Li2PtH4 (space group I4/mmm) by MACE-MPA-0+D3(BJ) (machine-learned potential) => c44 9.30 GPa, ν_VRH 0.312, longitudinal wave speed cL in a polycrystal 3.315 km/s, transverse elastic wave velocity in the polycrystal 1.733 km/s, ΘD (elastic) 275.1 K
LaLuH₆ (space group R-3m, No. 166) by PET-OMat-S (machine-learned potential) => c44 23.31 GPa
Sc4InN5 (space group R-3m) by PET-MAD-S 1.6 (machine-learned potential) => c44 126.3 GPa
Cd3Y2Pb3 (space group P-6m2) by PET-OMat-S (machine-learned potential) => c44 7.32 GPa
ordered Ge₀.₉Si₀.₁ (space group R3m, No. 160) by GFN1-xTB (tight binding) => c44 31.11 GPa, ν_VRH 0.286, empirical-model Hv 5.216 GPa, longitudinal wave speed cL in a polycrystal 4.958 km/s, transverse elastic wave velocity in the polycrystal 2.713 km/s, ΘD (elastic) 311.7 K
fcc Mg by r2SCAN+D4 => c44 29.86 GPa, ν_VRH 0.320, longitudinal wave speed cL in a polycrystal 5.833 km/s, transverse elastic wave velocity in the polycrystal 3.003 km/s, ΘD (elastic) 354.5 K [measured: Mg (P63/mmc): Poisson's ratio = 0.289 (300 K), transverse speed of sound = 3163 m/s (293 K), Debye temperature = 400 K (compiled low-temperature limit); Mg (hcp, P63/mmc): longitudinal speed of sound = 5700 m/s (293 K)]
fcc Ir (space group Fm-3m) by GGA-PBE => c44 260.3 GPa, ν_VRH 0.237, longitudinal wave speed cL in a polycrystal 5.416 km/s, transverse elastic wave velocity in the polycrystal 3.180 km/s, ΘD (elastic) 430.9 K [measured: C44 = 256 GPa (single crystal, 300 K), Poisson's ratio = 0.26 (fcc, 293 K), longitudinal speed of sound = 5.38 km/s (298 K), transverse speed of sound = 3050 m/s, or 3.05 km/s (fcc), Debye temperature = 420 K (cubic)]
L10 AuPd (space group P4/mmm) by GGA-PBE => c44 64.14 GPa, ħω_p (directional average) 6.254 eV, ωp (basal plane) 6.435 eV, c-axis Drude plasma frequency 5.876 eV, orientation-averaged ρλ product 9.728 10⁻¹⁶ Ω m², resistivity–mean free path product in the basal plane 8.702 10⁻¹⁶ Ω m²
W₃NbGeSi₇ (space group I4mm, No. 107) by PET-OMAD-S (machine-learned potential) => c44 156.1 GPa
hexagonal close-packed Re by EAM (force field) => c44 158.8 GPa, ν_VRH 0.307, longitudinal wave speed cL in a polycrystal 5.375 km/s, transverse elastic wave velocity in the polycrystal 2.834 km/s, ΘD (elastic) 385.1 K [measured: C44 = 162.5 GPa (single crystal, 298 K, adiabatic), Poisson's ratio = 0.26 (hexagonal, polycrystal, derived from measured elastic moduli), longitudinal speed of sound = 5.36 km/s (298 K), transverse speed of sound = 2930 m/s (hcp), Debye temperature = 430 K (hcp)]
Pt₂HgTe₃ (space group P-3m1, No. 164) by MACE-MPA-0 (machine-learned potential) => c44 3.06 GPa, ν_VRH 0.408
ordered Si₀.₅Ge₀.₅ (space group R3, No. 146) by PET-OMat-S (machine-learned potential) => c44 44.35 GPa
HgGeNAs (space group P3m1, No. 156) by PET-OMAD-S (machine-learned potential) => c44 19.23 GPa, ν_VRH 0.316, longitudinal wave speed cL in a polycrystal 3.774 km/s, transverse elastic wave velocity in the polycrystal 1.956 km/s, ΘD (elastic) 241.8 K
Ta (space group Im-3m) by GGA-PBEsol => c44 82.28 GPa [measured: C44 = 81.8 GPa (single crystal, 298 K, adiabatic)]
Ir₅B₄ (space group P6₃/mmc, No. 194) by PET-OMat-S (machine-learned potential) => c44 171.0 GPa
AgCuAl₂ (space group R3m, No. 160) by EAM (force field) (remark: doubtful: it relaxed to a cell whose proportions differ from the given one's by over 8%) => c44 32.44 GPa, ν_VRH 0.355, longitudinal wave speed cL in a polycrystal 5.130 km/s, transverse elastic wave velocity in the polycrystal 2.433 km/s, ΘD (elastic) 325.8 K
Hg5SeTe4 (space group R3m) by PET-OMAD-S (machine-learned potential) => c44 9.71 GPa, ν_VRH 0.376, longitudinal wave speed cL in a polycrystal 2.693 km/s, transverse elastic wave velocity in the polycrystal 1.200 km/s, ΘD (elastic) 125.1 K
PdAl (space group R-3m, No. 166) by SevenNet-0 (machine-learned potential) => c44 45.23 GPa, ν_VRH 0.396, longitudinal wave speed cL in a polycrystal 5.341 km/s, transverse elastic wave velocity in the polycrystal 2.213 km/s, ΘD (elastic) 300.3 K
Au (space group I4/mmm, No. 139) by EAM (force field) => c44 53.49 GPa, ν_VRH 0.432 [measured: Au (phase not stated): Poisson's ratio = 0.42 (298 K, 99.8% purity)]
HfNb₂O₆ (space group P-3m1, No. 164) by MACE-MPA-0 (machine-learned potential) => c44 125.8 GPa
CuAlOSe (space group R3m, No. 160) by SevenNet-0 (machine-learned potential) (remark: doubtful: it relaxed to a cell whose proportions differ from the given one's by over 8%) => c44 1.53 GPa, ν_VRH 0.448
Ba₂ZrSnO₆ (space group P4/mmm, No. 123) by MACE-MPA-0 (machine-learned potential) => c44 79.18 GPa, ν_VRH 0.250, longitudinal wave speed cL in a polycrystal 6.234 km/s, transverse elastic wave velocity in the polycrystal 3.598 km/s, ΘD (elastic) 481.8 K
Cu3SbS3 (space group R3c) by PET-OMat-S+D3(BJ) (machine-learned potential) => c44 29.21 GPa, ν_VRH 0.335, longitudinal wave speed cL in a polycrystal 3.612 km/s, transverse elastic wave velocity in the polycrystal 1.799 km/s, ΘD (elastic) 232.7 K
Nb₃Mo₃C₂N₄ (space group P-3m1, No. 164) by PET-MAD-S 1.6 (machine-learned potential) => c44 217.8 GPa, ν_VRH 0.260, longitudinal wave speed cL in a polycrystal 7.672 km/s, transverse elastic wave velocity in the polycrystal 4.372 km/s, ΘD (elastic) 656.3 K